* thorium diantimonide (ThSb2) [No. 129]: PET-OMat-S (machine-learned potential) volume 29.9 Å³ per atom [observed: volume = 28.97 Å³/atom (diffraction)]